Calculated properties

Ge1 O8 Sn2 Zr1 in I-4 by PBE -> formation energy -2.00 eV per atom
rock-salt BaTe in Fm-3m by PBE+D3(BJ) -> computed smallest direct gap 1.892 eV
hexagonal PbInNH2 in No. 187, using the CaInNH2 cell parameters by TPSS (remark: doubtful) -> density of states within about 0.2 eV of the Fermi level 0.123 states/eV per atom
Zn7SSe6 in Imm2 by PBE0 -> computed band gap 3.18 eV
ordered Sc<sub>0.5</sub>Ga<sub>0.5</sub>N in P3m1 by PW91 -> volume 13.3 Å³ per atom
Sn3C2Ge in Cm by MACE-MPA-0 (machine-learned potential) -> shear modulus (Hill average) 29.27 GPa, Young's modulus (Hill average) 79.27 GPa, Poisson's ratio (Hill average) 0.354, Vickers hardness (empirical estimate) 4.419 GPa, longitudinal speed of sound in a polycrystal 4.552 km/s, transverse speed of sound in a polycrystal 2.162 km/s
Ag2 Ni1 Sn1 in Pm by PBE -> volume 17.5 Å³ per atom
Al1 Ga1 In4 N6 in P3m1, +1% strain applied along the [11-20] axis by LDA -> mean transverse strain -0.294 %
ordered Si<sub>0.5</sub>Ge<sub>0.25</sub>Sn<sub>0.25</sub> in P-4m2, biaxially strained by -2.4% in the (001) plane by LDA (remark: doubtful: the gap is so narrow that the bands may be crossed or inverted) -> computed band gap 0.09 eV
ordered Ge<sub>0.5</sub>Si<sub>0.5</sub>O<sub>2</sub> in P-42<sub>1</sub>m, biaxially strained by -1% in the (001) plane by PBE -> computed band gap 2.96 eV
Ge2 O6 Ti1 in C222 by PBE (remark: doubtful) -> electron effective mass 1.26 electron masses
Al1 As1 Ga1 N1 in R3m, in the GaAlNSb lattice by r²SCAN+rVV10 -> computed band gap 0.00 eV
Br3 Cs1 Mg1 in P6<sub>3</sub>/mmc by HSE06@PBE -> computed smallest direct gap 5.191 eV
Ag2 Cr3 O18 Se6 in P-1 by PBE+U -> formation energy -1.39 eV per atom
Ge1 Hf1 Si1 Ti1 in Pmmm by PBE -> density of states within about 0.2 eV of the Fermi level 0.542 states/eV per atom
Ru1 S2 in Pnnm by LAK (remark: doubtful: it includes the strain energy of another functional's geometry) -> formation energy -0.64 eV per atom; vs measured: Ru1 S2 (Pa-3): formation enthalpy = -47 kcal/mol (298 K)
Li2 O6 Te1 Zr1 in R3, biaxially strained by +1.6% in the (0001) plane by SevenNet-0 (machine-learned potential) -> volume 11.4 Å³ per atom; vs measured: unstrained Li2 O6 Te1 Zr1 (R3): volume = 10.70 Å³/atom (diffraction)
In2AlSb3 in P3m1, +1% uniaxial strain along [11-20] by PET-MAD-S 1.6 (machine-learned potential) -> energy relative to the unstrained cell 0.625 meV/atom, uniaxial stress, positive in tension 0.609 GPa
Nb1 O7 Y3 in Cmmm, at a pressure of 10 GPa by PW91 -> computed smallest direct gap 2.664 eV
orthorhombic CrVO4 in Cmcm, -1.5% uniaxial strain along [001], other dimensions held by SCAN -> computed band gap 1.56 eV; vs measured: CrVO4 (Cmcm): optical gap = 2.62 eV (from a Tauc plot for direct transitions, at room temperature, by optical absorption, on a pressed polycrystalline pellet)
C5 Sn6 in C2/m by LDA (remark: doubtful: it includes the strain energy of another functional's geometry) -> formation energy 1.17 eV per atom
C1 Ge1 Sn1 in P3m1 by PET-OMAD-S (machine-learned potential) -> volume 17.9 Å³ per atom
Ge4SSe2Te in Pm, -2.25% uniaxial strain along [010], other dimensions held by rev-vdW-DF2 -> computed band gap 0.29 eV
TaPtSe4 in C2/m by LDA (VWN) -> density of states within about 0.2 eV of the Fermi level 0.557 states/eV per atom
Ge1 Hf1 O8 Zr2 in P-4m2, at a pressure of 4 GPa by PBEsol -> computed smallest direct gap 1.183 eV
simple cubic Sb, at a pressure of 1.5 GPa by PBEsol -> volume 28.6 Å³ per atom; vs measured: Sb (Pm-3m) at ambient pressure: volume = 31.55 Å³/atom (diffraction)
Al6 Mo1 Nb1 in P4/mmm, at a pressure of 16 GPa by r²SCAN+SOC -> density of states within about 0.2 eV of the Fermi level 0.364 states/eV per atom
Al1 B1 N1 Sb1 in P-6m2 by PBE+D3(BJ) (remark: without LO-TO splitting) -> highest zone-center phonon 938 cm⁻¹
zinc-blende GaN, at a pressure of 3 GPa by MS2 -> computed band gap 1.70 eV; vs measured: GaN (zincblende, F-43m) at ambient pressure: band gap = 3.3 eV (0 K, direct)
Ba1 Cu1 F7 V1 in C2 by PBE+U -> magnetic moment 0.00 μB per atom
Ge1 Mo2 Sn1 Te6 in R3 by r2SCAN (remark: doubtful: it includes the strain energy of another functional's geometry) -> formation energy -0.06 eV per atom
Ga1 In1 O3 in C2/m by PBEsol (remark: doubtful) -> hole mass (harmonic mean over directions) 0.608 m_e